## monoclinic Ge8Se3Te5 (space group Cm, #8), ε_biax = +3% in the (001) plane, all other strains zero
DFT-LDA results
theoretical bandgap: 0.27 eV

## InTeI (space group P21/c), on the lattice of AuTeI
optB88-vdW results
theoretical bandgap: 0.65 eV

## tetragonal germanium(IV) oxide, uniaxially strained by +1% along [001]
HSE06@PBE results
theoretical bandgap: 3.35 eV
observed: unstrained GeO2 (rutile, P42/mnm): band gap = 4.68 eV (10 K, optical absorption)

## TiNb2N3 (space group I4/mmm)
LAK results
theoretical bandgap: 0.00 eV

## hexagonal tantalum molybdenum selenide TaMo3Se8 (space group P-6m2, #187), (0001)-plane biaxial strain: -1.6%
GFN1-xTB (tight binding) results
theoretical bandgap: 0.00 eV

## MoSSe, free-standing 2D crystal
HSEsol results
theoretical bandgap: 2.24 eV

## rhombohedral NaAgClBr (space group R3m, #160), (0001)-plane biaxial strain: +1.5%
PBE+D3 results
theoretical bandgap: 2.24 eV

## triclinic yttrium scandium indium nitride YSc2InN4 (space group P1, #1)
PBE0 results
theoretical bandgap: 2.53 eV

## trigonal HgSbSe2 (space group P3m1, #156)
PBE+rVV10L results
theoretical bandgap: 0.00 eV

## tetragonal intermetallic HgZnAl6 (space group P4/mmm, #123), (110)-plane biaxial strain: +2.4%
WC results
theoretical bandgap: 0.00 eV

## trigonal scandium aluminum nitride ScAl2N3 (space group P3m1, #156)
DFT (PBE) results
theoretical bandgap: 2.92 eV

## PbS (space group Cmcm), on the lattice of SnS
DFT (PBE) results
theoretical bandgap: 0.75 eV
observed: unstrained PbS (phase not stated): band gap = 0.4 eV (195 K)

## orthorhombic plumbous oxide, [001]–[100] shear strain: +6.75%
r2SCAN+rVV10 results
theoretical bandgap: 2.23 eV
observed: unstrained PbO (massicot (β), Pbcm): band gap = 2.8 eV (approximate value)

## cubic intermetallic KPdIn (space group F-43m, #216), at 4.5 gigapascals
DFT-LDA results
theoretical bandgap: 0.00 eV

## tetragonal strontium zirconium titanium oxide Sr2ZrTiO6 (space group I4/m, #87)
DFT-LDA results
theoretical bandgap: 2.57 eV

## NbTi3O8 (space group P63mc)
optB86b-vdW results
theoretical bandgap: 0.00 eV

## orthorhombic Ge2N2O (space group Cmc21, #36), (010)-plane biaxial strain: -3%
AM05 results
theoretical bandgap: 2.81 eV

## K2NiF4-type Sr2HfO4
DFT-LDA results
theoretical bandgap: 3.53 eV

## tetragonal PbTiO3 (space group P4mm)
GW (G0W0 from LDA) results
theoretical bandgap: 3.50 eV

## spherocobaltite (cobaltous carbonate), +3% [0001] uniaxial strain, lateral dimensions fixed
HSE06 hybrid DFT results
theoretical bandgap: 4.65 eV

## hexagonal tungsten molybdenum selenide WMoSe4 (space group P-6m2, #187)
revPBE results
theoretical bandgap: 0.91 eV
observed: Mo0.5W0.5Se2 (monolayer, P63/mmc): optical gap = 1.57 eV (monolayer, 300 K, photoluminescence)

## cubic SrF2 (space group Fm-3m)
PW91 results
theoretical bandgap: 7.08 eV

## monoclinic indium selenide In6Se7 (space group P21/m, #11), at 3 gigapascals
LDA (VWN) results
theoretical bandgap: 0.00 eV
observed: In6Se7 (monoclinic, In6Te7 type, P21/m) at ambient pressure: band gap = 0.34 eV (indirect)

## half-Heusler YNiBi
WC results
theoretical bandgap: 0.20 eV